* SrCaO₂ [I4₁/amd, No. 141]: DFT-r2SCAN (remark: without LO-TO splitting) top optical phonon 359 cm-1
* tavorite-type V(PO₄)F: r2SCAN+U (remark: without LO-TO splitting) top optical phonon 1153 cm-1
* KAlMo₂O₈ [P3̄m1, No. 164]: DFT-r2SCAN (remark: without LO-TO splitting) top optical phonon 1016 cm-1; vs observed: highest zone-centre phonon = 1003 cm⁻¹ (powder, 295 K, Raman spectroscopy)
* Li2SeO4 [R-3]: DFT-r2SCAN (remark: without LO-TO splitting) top optical phonon 917 cm-1